[PBE+D3(BJ)] AgLi (space group R-3m): density of states within about 0.4 eV of the Fermi energy = 0.285 states/eV per atom
[GGA-PBE] δ′-dititanium nitride (space group I4₁/amd), point defect Hᵢ⁰, supercell size: 30 atoms: density of states within about 0.4 eV of the Fermi energy = 0.500 states/eV per atom
[GGA-PBE] palladosilicide (palladium silicide), (101̄0) surface plane, 16.8 Å slab: theoretical bandgap = 0.00 eV; vs measured: bulk Pd2Si (P-62m): band gap = 0 eV (a metal, no gap)
[PW91] Au5CuSn6 (space group P-3m1) (remark: doubtful): density of states within about 0.4 eV of the Fermi energy = 0.330 states/eV per atom
[GGA-PBEsol] In₂Ni (1 0 0) (space group I4/mcm), 9.5 Å slab: work function = 3.99 eV
[r²SCAN] Ag₂Ga₂Mg₄S₅Se₃ (space group P1): mean atomic volume = 23.4 Å3/atom
[GGA-PBE] CsTlMg2Cl6 (space group P-6m2) (remark: doubtful: it includes the strain energy of another functional's geometry): formation energy per atom = -1.75 eV/atom
[GGA-PBE] AlAs₂B (space group C2/m): density of states within about 0.2 eV of the Fermi energy = 0.108 states/eV per atom
[HSE06@PBE] CdZnCl4 (space group C2/m): theoretical bandgap = 4.95 eV
[PW91] AgCuSc₂ (space group Fm3̄m): density of states within about 0.4 eV of the Fermi energy = 0.910 states/eV per atom
[GGA-PBE] RbO (space group Immm), (100) surface, 6.2 Å film: CBM depth below vacuum = 1.31 eV
[r²SCAN] AsC₁₇Si₁₈ (space group R3m): lattice constant a = 9.370 Å, cell parameter along the c axis = 15.31 Å
[GGA-PBEsol] CsCl-type LiPd (1 1 0), 6.2 Å slab: surface energy γ = 1.23 J/m2
[optB86b-vdW] r-BN (space group R3m), sheet, 1 layer: theoretical minimum direct band gap = 4.692 eV; vs measured: BN (hexagonal (h-BN), P63/mmc): smallest direct gap = 6.45 eV (film, doped, 300 K, photocurrent excitation spectroscopy)
[MACE-MPA-0 (machine-learned potential)] rock-salt scandium phosphide: formation energy per atom = -1.50 eV/atom; vs measured: formation enthalpy = -343 kJ/mol (298 K, Knudsen effusion at 1767-2209 K)
[MACE-MPA-0+D3(BJ) (machine-learned potential)] GaInSSe (space group P6₃mc): mean atomic volume = 26.2 Å3/atom